DFT results

Measurements on GaSe (P-6m2) find an ionisation energy of 5.4 eV (ultraviolet photoemission in ultrahigh vacuum). A nanosheet of gamma′-GaSe [R-3m] (1L) was studied in rev-vdW-DF2, where its ionisation energy equals 5.99 eV.
Within HSE06, KTiS2 [R3m] is found to have a density of states N(E) averaged over approximately E_F ± 0.4 eV of 0.513 states/eV per atom.
The (110) surface of Ag4Cu [P4/mmm] (8.1 Å film) was studied in r2SCAN, where its WF equals 4.27 eV.
Within PET-OMat-S (machine-learned potential), YbHg2 [P6/mmm] is found to have a ΔE_f of -0.36 eV/atom.